Simulation summary

LuIrSi (Pnma) by r²SCAN → magnetization M 0.00 Bohr magnetons per atom
Fe2P (P-62m) by r²SCAN → magnetization M 1.04 Bohr magnetons per atom [lab value: net moment 0.98 μB/atom (by magnetisation measurements, on a single crystal)]
Cs4GeO4 (C2/c) by B3LYP → magnetization M 0.00 Bohr magnetons per atom
Ac2(AsO3)(AsO4) (Pm, no. 6) by r²SCAN → magnetization M 0.00 Bohr magnetons per atom
CaZr(BO3)2 (R-3) by r²SCAN → magnetization M 0.00 Bohr magnetons per atom
Bi2O2Se (I4/mmm, no. 139) by GGA-PBEsol → magnetization M 0.00 Bohr magnetons per atom
RbSnI2Cl (Pnma, no. 62) by HSE → magnetization M 0.00 Bohr magnetons per atom
Hg3MoO6 (C2, no. 5) by r2SCAN+rVV10 → magnetization M 0.00 Bohr magnetons per atom
WO3 (P21/c) by r2SCAN+rVV10 → magnetization M 0.00 Bohr magnetons per atom
ZrTiSi (I4/mmm, no. 139) by r2SCAN+rVV10 → magnetization M 0.00 Bohr magnetons per atom
Th2CoSi3 (Imm2) by r2SCAN+rVV10 → magnetization M 0.00 Bohr magnetons per atom
CdGeO3 ilmenite (R-3) by r²SCAN → magnetization M 0.00 Bohr magnetons per atom
Na17CaDy7Cl40 (P1, no. 1) by r2SCAN+rVV10 (remark: 4f moments left out) → magnetization M 0.00 Bohr magnetons per atom
Co3BeGa2 (P-3m1, no. 164) by GGA-PBE → magnetization M 0.00 Bohr magnetons per atom
UNi10Si2 (P4/nmm, no. 129) by r²SCAN → magnetization M 0.00 Bohr magnetons per atom
ordered Li2Hg0.25Cd0.75Cl4 (Pm, no. 6) by r²SCAN → magnetization M 0.00 Bohr magnetons per atom
Zr5Te4 (I4/m, no. 87) by r²SCAN → magnetization M 0.00 Bohr magnetons per atom
Heusler Au2ZrIn (Fm-3m) by r2SCAN+rVV10 → magnetization M 0.00 Bohr magnetons per atom
TiPtAl5 (P4/mmm, no. 123) by r²SCAN → magnetization M 0.00 Bohr magnetons per atom
Ba2MgGe2 (P4/mbm, no. 127) by r²SCAN → magnetization M 0.08 Bohr magnetons per atom
PrBS3 (Pna21, no. 33) by r²SCAN (remark: 4f moments left out) → magnetization M 0.00 Bohr magnetons per atom
rock-salt PaAs by GGA-PBE → magnetization M 0.00 Bohr magnetons per atom
U2RhGa8 (P4/mmm) by r²SCAN → magnetization M 0.00 Bohr magnetons per atom
CuAlSiSe4 (I-4, no. 82) by HSE06+D3 → magnetization M 0.00 Bohr magnetons per atom
Sr2CoSbO6 (P-1) by r2SCAN+U → magnetization M 0.00 Bohr magnetons per atom
Li4Be2CO2 (P-3m1, no. 164) by r²SCAN → magnetization M 0.00 Bohr magnetons per atom
NaVN2 (P4/nmm) by r²SCAN → magnetization M 0.00 Bohr magnetons per atom
Li2TeO4 (P2/c) by r²SCAN → magnetization M 0.00 Bohr magnetons per atom
Ba3Ca2LaSi3 (Pmmn, no. 59) by GGA-PBE → magnetization M 0.00 Bohr magnetons per atom
BaSeS (Cc, no. 9) by r2SCAN+rVV10 → magnetization M 0.00 Bohr magnetons per atom
ErVO4 (I41/amd) by r²SCAN (remark: 4f moments left out) → magnetization M 0.00 Bohr magnetons per atom
EuCd2P2 (P-3m1, no. 164) by r²SCAN (remark: the magnetic order is undecided) → magnetization M 1.40 Bohr magnetons per atom [lab value: saturation moment per atom 1.38 μB (trigonal CaAl2Si2-type, 1.8 K, magnetometry)]